Calculated properties

crystal & space group & case & functional & result & lab value \\
\hline
MgCo$_{2}$BiO$_{6}$ & R3 & - & TM & electronic density of states near the Fermi level (within about 0.2 eV) 0.383 states/eV per atom & - \\
trigonal ReNbSTe3 & P3m1 & - & RPA@r2SCAN & heat of formation -0.3 eV per atom & - \\
Mg$_{3}$TeSe$_{2}$ & Immm & -1% biaxial strain in the (010) plane & HSE & lattice constant a 3.925 Å; lattice parameter b 5.671 Å; c lattice constant 11.81 Å; crystallographic density D$_{x}$ 4.529 g/cm^3; nearest-neighbor distance averaged over all atoms 2.715 Å; smallest first-neighbour distance of selenium 2.671 Å & - \\
Rb2TlCl5 & I4mm & - & B3PW91 & calculated electronic band gap 3.8 eV & - \\
NbPd3Zn2 & P4/mmm & - & GGA-PBEsol & volume per atom 14 Å³/atom & - \\
C$_{4}$H$_{10}$Cl$_{2}$N$_{10}$Zn & C2/c & at 16 GPa & rVV10 & volume per atom 8 Å³/atom & C4H10Cl2N10Zn (C2/c) at ambient pressure: volume = 11.06 Å³/atom (120 K, diffraction) \\
MgHfNbC & P2/m & - & GGA-PBEsol & calculated electronic band gap 0.0 eV & - \\
MgZnO$_{2}$ & P3m1 & -3% uniaxial strain along [11-20] & rigid-ion Morse (force field) & ΔE vs. the undeformed cell 3.294 meV atom⁻¹; uniaxial normal stress (compression negative) -3.048 GPa & - \\